Simulation summary

compound; space group; system; method; remark; atomic volume [A^3/atom]; measured
GeO₂; #33; +0.5% uniaxial strain along [100]; SevenNet-0 (machine-learned potential); -; 16; unstrained GeO2 (P42/mnm): volume = 9.26 Å³/atom (diffraction)
YNb2Al4; I4/mmm; -; mBEEF; -; 18; -
B₂AsN; #115; at 8 GPa; GFN1-xTB (tight binding); -; 9; -
ordered HgTe₀.₅S₀.₅; #115; -; SOGGA11; -; 34; -
CsAuF₆; #166; +0.5% biaxial strain in the (0001) plane; PBE0-1/3+SOC; -; 20; -
V₃Pd₂; #139; -; PET-OMat-S (machine-learned potential); -; 14; -
FeMoAl; #164; -; r²SCAN; not the ground state; 14; -
TiCoPtAl; #119; -; EAM (force field); doubtful: it relaxed to a cell whose proportions differ from the given one's by over 8%; 15; -
Mn₅Hg₃S₈; #156; -; GGA-PBEsol; not the ground state; 23; -
Au₂ZnGeSe₄; #82; -; HSE; -; 25; -
ZnS; #156; -; r2SCAN+rVV10; -; 19; ZnS (P63mc): volume = 19.81 Å³/atom (diffraction)
TaW₃Mo₄; #47; -; HISS; -; 16; -
Os₂N; #194; -; r2SCAN+rVV10; -; 11; -
C15 HfV₂; #227; -; r²SCAN; -; 16; volume = 16.97 Å³/atom (diffraction)
GaAlB₂P₄; #8; -; PET-MAD-S 1.6 (machine-learned potential); -; 16; -
Sc₂CS; #194; -; LDA; -; 15; -
ScCoH₆; #166; -; SevenNet-l3i5 (machine-learned potential); -; 7; -
AuAgCl₆; #149; -; r2SCAN+SOC; -; 24; -
Zr₅Cd; #123; -; r²SCAN; -; 23; -
Si₃C; #115; -0.8% biaxial strain in the (001) plane; GFN1-xTB (tight binding); -; 16; -
Ba₄SbCl₅; #71; -; HSE; -; 38; -
Hf₂PdN; #194; -; MS2; -; 15; -
NaLiO; #216; -; SOGGA; -; 11; -
AuIn₅; #123; -; HSE; -; 25; -